Calculations on Lu2Bi2Hf3S12 (space group C2/m) with r2SCAN+rVV10 yield a cell volume per atom of 24 Å³ per atom.
Calculations on tetragonal Rh2Ga (space group I4/mmm) with PBE yield a cell volume per atom of 14 Å³ per atom.
With r2SCAN+U, we obtain for orthorhombic V5OF8 (space group Immm) a cell volume per atom of 13 Å³ per atom.
With r2SCAN, we obtain for hexagonal ReO3 (space group P6/mmm) a cell volume per atom of 14 Å³ per atom. As measured, ReO3 (Pm-3m) has a volume of 13.02 Å³/atom (diffraction).